Simulation summary

[PBEsol] trigonal HfSiO4 (#164) (remark: doubtful: it includes the strain energy of another functional's geometry): ΔEf = -2.82 eV atom⁻¹; vs measured: HfSiO4 (I41/amd): formation enthalpy = -2050 kJ/mol (powder, 298 K, drop solution calorimetry)
[r2SCAN+rVV10] monoclinic CaLa2HfO6 (#14) (remark: doubtful: it includes the strain energy of another functional's geometry): ΔEf = -3.82 eV atom⁻¹
[PBE] rhombohedral Sn3Si4Ge7 (#160), under biaxial strain of +0.5% in the (0001) plane: a = 4.165 angstrom, cell parameter along the c axis = 71.06 angstrom, mass per unit volume = 4.558 g/cm3, average nearest-neighbour interatomic distance = 2.480 angstrom, smallest first-neighbour distance of germanium = 2.413 angstrom, largest Ge–ligand distance in the first coordination shell = 2.685 angstrom
[PBE] Mg8S7Se (P3m1), +1% uniaxial strain along [1-100]: V/N = 23.6 Å3/atom
[PBEsol+D3(BJ)-ATM] zinc-blende HgSe, under biaxial strain of +1.2% in the (111) plane: theoretical band gap = 0.00 eV; vs measured: unstrained HgSe (F-43m): band gap = 0.0 eV (zero-gap material)
[Stillinger-Weber (force field)] rhombohedral Cd5ZnTe6 (#146): V/N = 33.0 Å3/atom
[GFN1-xTB (tight binding)] Sn2Si (Imm2): V/N = 29.5 Å3/atom
[PBE] trigonal MgSiN2 (#156): C33 = 313.6 GPa, C44 = 59.81 GPa, Poisson's ratio νH in the Hill approximation = 0.268, polycrystalline longitudinal sound velocity = 9.282 km s⁻¹, S-wave velocity of the polycrystalline material = 5.223 km s⁻¹, Debye characteristic temperature from elastic data = 775.9 K; vs measured: MgSiN2 (Pna21): Poisson's ratio = 0.246 (powder), longitudinal speed of sound = 10.33 km/s (polycrystal), transverse speed of sound = 5.99 km/s (polycrystal), Debye temperature = 900 K (polycrystal, from elastic constants)